First-principles data

| Formula | Space group | Case | Theory | Calculated energy gap [eV] | measured |
|---|---|---|---|---|---|
| InAl$_2$As$_3$ | Cm, No. 8 | - | PBEsol | 1.04 | - |
| Ti2NiAu | P4mm | - | HISS | 0.00 | - |
| Hf2MoPd | P4/mmm | (110) surface, 4.7 Å film | vdW-DF-cx | 0.00 | - |
| LuPdAl | P-62m | (10-10) surface, 18.6 Å film | PBEsol | 0.00 | - |
| In$_5$S$_7$ | C2/m, No. 12 | - | r²SCAN+SOC | 0.00 | - |
| BaPt2Sb2 | C2/m | (110) surface, 4.8 Å film | HSE03 | 0.00 | bulk BaPt2Sb2 (monoclinic variant of CaBe2Ge2 type, C2/m): band gap 0 eV (a metal, no gap) |
| Zr$_2$AlSi$_2$ | Immm, No. 71 | (100) slab, d$_{slab}$ = 5.8 Å | HSE06 | 0.00 | - |
| CaTi$_2$Ir$_3$ | P4/mmm, No. 123 | (101) slab, d$_{slab}$ = 8.7 Å | HSE06 | 0.00 | - |
| K5Li3O4 | P-43m | - | PBEsol+D3(BJ) | 2.07 | - |
| ScHf$_5$C$_6$ | - | film with its surfaces parallel to the (010) planes, roughly 10 Å in thickness, a {110} face of the cubic parent, outermost hafnium substituted with tantalum | HSE06 | 0.00 | - |
| Sr$_2$GaSbP | P2$_1$/m, No. 11 | (010) slab, d$_{slab}$ = 4.4 Å | r²SCAN+SOC | 0.19 | - |
| LiLuS$_2$ | I4$_1$/amd, No. 141 | - | HSE06 | 2.96 | - |
| La$_4$HfAs$_5$ | I4, No. 79 | (100) slab, d$_{slab}$ = 4.7 Å | PBEsol | 0.00 | - |
| BeZnTe$_2$ | P3m1, No. 156 | (11-20) slab, d$_{slab}$ = 6.2 Å | HSE06 | 2.54 | - |
| NiSn$_4$ | P4/nbm, No. 125 | (100) slab, d$_{slab}$ = 9.4 Å | HSE06 | 0.00 | - |
| magnesium acetylide (MgC$_2$) | P4$_2$/mnm, No. 136 | (100) slab, d$_{slab}$ = 7.8 Å | GW (G0W0@r²SCAN) | 5.13 | - |
| Sr$_2$NiSbO$_6$ | Fm-3m, No. 225 | - | r2SCAN | 0.00 | - |
| LaRhGeO | P4/nmm, No. 129 | (100) slab, d$_{slab}$ = 6.2 Å | r2SCAN | 0.00 | - |
| Zr$_3$Ni$_4$Ge$_2$Si$_2$ | Immm, No. 71 | - | HSE06 | 0.00 | - |
| tricopper silicide (Cu$_3$Si) | P6$_3$/mmc, No. 194 | (0001) slab, d$_{slab}$ = 6.1 Å | HSEsol | 0.00 | - |
| V$_2$Ru | Cmcm, No. 63 | - | MS1 | 0.00 | - |
| stannite Cu$_2$HgGeS$_4$ | - | - | TASK | 0.68 | Cu2HgGeS4 (high-temperature orthorhombic, Pmn21): band gap 1.6 eV |
| KBaMo6Te6 | P-6 | - | r2SCAN | 0.00 | - |
| calcium hydride fluoride (CaHF) | F-43m, No. 216 | - | TM | 4.61 | - |
| Ti$_4$Sb$_4$Te$_3$Se | C2, No. 5 | - | r2SCAN | 0.00 | - |
| Cd$_2$P$_3$I | C2/c, No. 15 | (010) slab, d$_{slab}$ = 4.6 Å | HSEsol | 0.90 | bulk Cd2P3I (C2/c): band gap 1.74 eV (powder) |
| PdAu2Zn6 | C2/m | (100) surface, 8.3 Å film | LDA | 0.00 | - |
| BaAgSi | P6$_3$/mmc, No. 194 | - | PBEsol | 0.00 | - |
| IrNiCu$_5$ | Cm, No. 8 | - | HISS | 0.00 | - |
| HfNb$_4$N$_5$ | I4/m, No. 87 | (100) slab, d$_{slab}$ = 7.0 Å | EV93 | 0.00 | - |
| UGeTe | I4/mmm, No. 139 | (100) slab, d$_{slab}$ = 4.1 Å | PBEsol | 0.00 | - |
| Ru$_3$Co$_2$Al$_5$ | P2/m, No. 10 | - | HSE06 | 0.00 | - |